crystal  space group  theory  remark  net magnetization [μ_B/atom]  experiment
Rh2Si  Pnma  r2SCAN meta-GGA  -  0.0  -
La3Sb2Te3  P63/mcm  DFT (PBE)  -  0.0  -
H-phase Ti2CS  -  r2SCAN meta-GGA  -  0.0  -
MnTi2O5  Cmcm, orthorhombic  DFT (PBE)  -  0.0  -
Cs3MnO4  I-42m, tetragonal  DFT (PBE)  -  0.0  -
CdTe (cadmium telluride)  I41md, tetragonal  r²SCAN+D4  -  0.0  -
Ba2CrOsO6  P63mc  r2SCAN meta-GGA  -  0.0  -
KBePO4  Pna21  r2SCAN meta-GGA  -  0.0  -
CsBiO2  Pbcm, orthorhombic  r²SCAN+rVV10  -  0.0  -
Mn2Rh2Ir  I4/mmm, tetragonal  DFT (PBE)  -  0.0  -
PrCuTe2  P21/c, monoclinic  DFT (PBE)  4f moments left out  0.0  -
Ca2Mn3Sb2O12  R3  r2SCAN meta-GGA  the magnetic order is undecided  0.1  -
KFeSiO4  F-43m, cubic  r²SCAN+U+rVV10  -  0.0  -
PbB2O4 (lead metaborate)  C222, orthorhombic  DFT (PBE)  -  0.0  -
Cs2Sn2S5  C2/c, monoclinic  r²SCAN+rVV10  -  0.0  -
BaAg2(CN)4  I4/mmm, tetragonal  r2SCAN meta-GGA  -  0.0  -
La4Cu2O4Se3  R-3m, rhombohedral  r²SCAN+rVV10  -  0.0  -
Na6Mg(SO4)4  P21/c  r²SCAN+rVV10  -  0.0  -
CoAsS6  P63  DFT (PBE)  -  0.0  -
CaNiF6  R-3, rhombohedral  r2SCAN meta-GGA  -  0.0  -
Ba2SrF6  P-3m1, trigonal  r2SCAN meta-GGA  -  0.0  -
K4Fe3F12  R-3m, rhombohedral  DFT (PBE)  -  0.0  net moment = 0.285 μB/atom (at 10 K, by magnetisation and neutron diffraction, on a powder)
Cs2CuO3  P-1, triclinic  r²SCAN+rVV10  -  0.0  -
BiGaO3  Cm, monoclinic  rev-vdW-DF2  -  0.0  -